First-principles data

With DFT-PBEsol, we obtain for GeSiN2O [No. 8] a lattice constant a of 5.637 Å, a lattice constant b of 9.112 Å, a lattice constant c of 4.993 Å, a density of 3.748 g/cm³, a mean distance to the nearest neighbour of 1.712 Å and a β of the conventional cell of 90.50 °. As measured, W (Im-3m) has a volume of 15.85 Å³/atom (298 K, diffraction). With DFT-r2SCAN, we obtain for W a volume of 15.9 Å³/atom.